Volume, by material and method

### CaPO3F·2H2O (P-1)
| source | value | notes |
|---|---|---|
| HSE06+D3 | 9.94 Å³/atom | calculated |
| r²SCAN+rVV10 | 9.88 Å³/atom | calculated |
| measured | 10.41 Å³/atom | diffraction |

### C7H4NiO2S7 (C2/c)
| source | value | notes |
|---|---|---|
| rVV10 | 14.89 Å³/atom | calculated |
| r²SCAN+D3(BJ) | 14.9 Å³/atom | calculated |
| vdW-DF-cx | 14.2 Å³/atom | calculated |
| optB88-vdW+U | 14.78 Å³/atom | calculated |
| measured | 15.38 Å³/atom | diffraction |

### Cu2C2N3H2Cl2 (Imma)
| source | value | notes |
|---|---|---|
| DFT (r2SCAN) | 13.16 Å³/atom | calculated |
| measured | 13.24 Å³/atom | 293 K, diffraction |

### Al2Ge2O7 (C2/c)
| source | value | notes |
|---|---|---|
| hybrid DFT (HSE06) | 11.53 Å³/atom | calculated |
| DFT (r2SCAN) | 11.46 Å³/atom | calculated |
| DFT (PBE) | 11.9 Å³/atom | calculated |
| DFT-LDA | 11.05 Å³/atom | calculated |
| DFT (PBEsol) | 11.55 Å³/atom | calculated |
| measured | 11.39 Å³/atom | diffraction |

### Rb6Ta4S25 (C2/c)
| source | value | notes |
|---|---|---|
| r²SCAN+rVV10 | 26.66 Å³/atom | calculated |
| measured | 26.71 Å³/atom | 200 K, diffraction |

### TbCuS2 (P21/c)
| source | value | notes |
|---|---|---|
| DFT (r2SCAN) | 18.65 Å³/atom | calculated |
| r²SCAN+rVV10 | 18.38 Å³/atom | calculated |
| measured | 18.56 Å³/atom | diffraction |

### UTi2O6 (C2/m)
| source | value | notes |
|---|---|---|
| DFT (PBEsol) | 12.12 Å³/atom | calculated |
| MACE-MPA-0 (machine-learned potential) | 12.76 Å³/atom | calculated |
| DFT (PBE) | 12.61 Å³/atom | calculated |
| r²SCAN+U | 12.58 Å³/atom | calculated |
| DFT (r2SCAN) | 12.5 Å³/atom | calculated |
| measured | 12.45 Å³/atom | diffraction |

### Te2O5 (P21)
| source | value | notes |
|---|---|---|
| DFT (PBE) | 15.16 Å³/atom | calculated |
| DFT (r2SCAN) | 14.25 Å³/atom | calculated |
| hybrid DFT (HSE06) | 14.43 Å³/atom | calculated |
| r²SCAN+rVV10 | 13.75 Å³/atom | calculated |
| r²SCAN0 | 13.95 Å³/atom | calculated |
| measured | 13.85 Å³/atom | diffraction |

### orthorhombic perovskite NdGaO3
| source | value | notes |
|---|---|---|
| DFT-LDA | 11.18 Å³/atom | calculated |
| B3LYP | 11.93 Å³/atom | calculated |
| PBE0 | 11.55 Å³/atom | calculated |
| DFT (PBEsol) | 11.42 Å³/atom | calculated |
| DFT (PBE) | 11.99 Å³/atom | calculated |
| measured | 11.44 Å³/atom | diffraction |

### C3H10CuO8 (P-1)
| source | value | notes |
|---|---|---|
| r²SCAN+rVV10 | 8.25 Å³/atom | calculated |
| measured | 8.66 Å³/atom | 293 K, diffraction |

### K2IrF6 (P-3m1)
| source | value | notes |
|---|---|---|
| DFT (PBEsol) | 14.72 Å³/atom | calculated |
| optB88-vdW | 14.22 Å³/atom | calculated |
| MACE-MPA-0 (machine-learned potential) | 16.34 Å³/atom | calculated |
| DFT (r2SCAN) | 14.66 Å³/atom | calculated |
| DFT (PBE) | 15.96 Å³/atom | calculated |
| measured | 15.00 Å³/atom | diffraction |

### C4H12N6 (P21/c)
| source | value | notes |
|---|---|---|
| r²SCAN+rVV10 | 7.42 Å³/atom | calculated |
| measured | 7.92 Å³/atom | 295 K, diffraction |

### BaCa4Cu2N4 (P4/ncc)
| source | value | notes |
|---|---|---|
| hybrid DFT (HSE06) | 19.21 Å³/atom | calculated |
| DFT (r2SCAN) | 19.11 Å³/atom | calculated |
| measured | 19.39 Å³/atom | diffraction |

### NH4Zn(NH3)PO4 (P21/c)
| source | value | notes |
|---|---|---|
| r²SCAN+rVV10 | 8.56 Å³/atom | calculated |
| measured | 8.98 Å³/atom | 273 K, diffraction |

### Li6Y(BO3)3 (P21/c)
| source | value | notes |
|---|---|---|
| DFT (r2SCAN) | 9.84 Å³/atom | calculated |
| measured | 9.85 Å³/atom | diffraction |

### Li3GaN2 (Ia-3)
| source | value | notes |
|---|---|---|
| DFT (r2SCAN) | 9.1 Å³/atom | calculated |
| PET-OMat-S (machine-learned potential) | 9.371 Å³/atom | calculated |
| hybrid DFT (HSE06) | 9.05 Å³/atom | calculated |
| DFT (PBEsol) | 9.092 Å³/atom | calculated |
| measured | 9.20 Å³/atom | diffraction |